First-principles data

ZrSHCl (R3m) / DD-r²SCANH / calculated minimum direct band gap 3.450 eV
KTaO3 (potassium metatantalate) (Pm-3m), +1.5% [110] uniaxial strain, lateral dimensions fixed / ωB97X / calculated minimum direct band gap 8.990 eV [measured: unstrained KTaO3 (Pm-3m): smallest direct gap 4.35 eV (single crystal, spectroscopic ellipsometry)]